At the DFT (PBEsol) level, Mn5Si3-type Y5Si3 (uniaxial strain ε = -1% along [0001]) shows a DOS within ~0.4 eV of EF of 0.687 states/eV per atom, a ΔE vs. the undeformed cell of 0.900 meV/atom and a uniaxial stress (+ tensile, − compressive) of -1.191 GPa. At the DFT-LDA level, KLaTi2O6 (P4/mmm) shows an a of 3.851 angstrom, a cell parameter along the c axis of 7.748 angstrom, a mass density of 5.344 g/cc, an average nearest-neighbor distance of 2.073 angstrom, a shortest K–X distance (X in the first shell) of 2.723 angstrom and a largest K–ligand distance in the first coordination shell of 2.847 angstrom. At the r2SCAN meta-GGA level, a sheet of BeSiCSe shows a theoretical Eg of 1.06 eV. According to MS2, a two-dimensional crystal of ordered NbSe1.5S0.5 (remark: doubtful: it includes the strain energy of another functional's geometry) has a ΔHf of -0.95 eV atom⁻¹. According to r2SCAN+rVV10, MoSnSe4 (P2/m) (using the SnMoS4 cell parameters) has a DOS within ~0.2 eV of EF of 0.521 states/eV per atom. According to r2SCAN+rVV10, SnMoS4 (P2/m) has a DOS within ~0.2 eV of EF of 0.383 states/eV per atom. According to SCAN, Au3In4Sn2 (P-3m1) has a DOS within ~0.2 eV of EF of 0.296 states/eV per atom. According to PET-OMat-S (machine-learned potential), Mo4S3Se2Te3 (P3m1) (remark: doubtful: it includes the strain energy of another functional's geometry) has a ΔHf of -0.54 eV atom⁻¹. According to DFT (PBE), MnBaSTe (Pmm2) has a ΔHf of -1.18 eV atom⁻¹. At the PBE+D3(BJ) level, AlCl3 (C2/m) (+2.4% biaxial strain parallel to (001), zero out-of-plane strain) shows a static εr of 5.8. At the MS2 level, AlYN2 (R3m) shows a directional harmonic mean hole mass ⟨1/mh*⟩⁻¹ of 2.466 m₀. According to PET-MAD-S 1.6 (machine-learned potential), ordered Hf0.25Ti0.75 (Imm2) (uniaxial strain ε = -1.2% along [100]) has a volume of 18.7 Å³ per atom. At the PET-OMAD-S+D3(BJ) (machine-learned potential) level, Mo3WS3Se5 (P3m1) ((0001)-plane biaxial strain: +2.4%) shows a ΔE vs. the undeformed cell of 16.15 meV/atom and a mean in-plane normal stress in the tension-positive convention of 5.796 GPa. According to GFN1-xTB (tight binding), hcp Pd has a C11 of 160.6 GPa, a C12 of 163.4 GPa, a C13 of 125.8 GPa, a C33 of 195.7 GPa and a C44 of 20.09 GPa. According to DFT (PBEsol), Ag2NiSn (Pm) has a theoretical Eg of 0.00 eV. At the DFT (PBE) level, NbTaNa2O6 (R3) ((0001)-plane biaxial strain: +1%) (remark: doubtful) shows a directional harmonic mean hole mass ⟨1/mh*⟩⁻¹ of 2.771 m₀. At the rev-vdW-DF2 level, CdSiAs2 (P3m1) shows a DOS within ~0.2 eV of EF of 0.355 states/eV per atom and an average vF of 4.149 10⁵ m/s. According to DFT (PBEsol), NbBiK2O6 (P4/mmm) (using the K2TaNbO6 cell parameters) has a DOS within ~0.2 eV of EF of 0.054 states/eV per atom. According to DFT (PBEsol), GaCr2AuO4 (C2/m) ((001)-plane biaxial strain: +2%) (remark: not the ground state) has a net magnetization of 0.67 Bohr magnetons per atom. According to GFN1-xTB (tight binding), ordered Al0.5Ga1.5O3 (Cm) has a volume of 11.1 Å³ per atom. At the DFT (PBEsol) level, Ti3La2Li2Se10 (I4/mmm) (P = 4 GPa) shows a DOS within ~0.4 eV of EF of 0.210 states/eV per atom. At the DFT (PBEsol) level, ordered In0.5Al0.5Sb (Ima2) shows a mass density of 5.022 g/cc, an average nearest-neighbor distance of 2.708 angstrom, an a of 8.966 angstrom, a lattice parameter b of 8.966 angstrom and a cell parameter along the c axis of 12.68 angstrom. At the DFT (PBEsol) level, ordered SnS1.75Se0.25 (R3m) ((0001)-plane biaxial strain: +1.2%) shows an electron band mass of 0.40 m₀. According to DFT (PBEsol), Cd4SeSTe2 (Pm) (remark: doubtful: the gap is so narrow that the bands may be crossed or inverted) has a theoretical direct gap Eg,dir of 0.075 eV. At the DFT (PBE) level, Pb3Ge5 (P3m1) shows a DOS within ~0.2 eV of EF of 0.358 states/eV per atom. According to PET-OMat-S (machine-learned potential), PbBaO3 (P6_3/mmc) has a volume of 18.4 Å³ per atom. Experimentally, PbBaO3 (C2/m) has a volume of 15.47 Å³/atom (diffraction). According to DFT-LDA, ScSe (P6_3mc) has a DOS within ~0.2 eV of EF of 1.755 states/eV per atom and an average vF of 1.409 10⁵ m/s. At the r2SCAN meta-GGA level, NbSb2O6 (Pbca) shows a DOS within ~0.4 eV of EF of 0.262 states/eV per atom. At the PBE+U level, GaEu2KP2 (Ibam) shows a net magnetization of 2.33 Bohr magnetons per atom. According to r2SCAN meta-GGA, VMnN2Br2 (P-6m2) (+1.5% biaxial strain parallel to (0001), zero out-of-plane strain) has a net magnetization of 1.00 Bohr magnetons per atom. According to revPBE+D3(BJ), Cs4ZnPAs (R3m) has a volume of 45.6 Å³ per atom. According to DFT (PBEsol), a two-dimensional crystal of WTaS4 (using the TaWSe4 cell parameters) has a DOS within ~0.2 eV of EF of 0.360 states/eV per atom.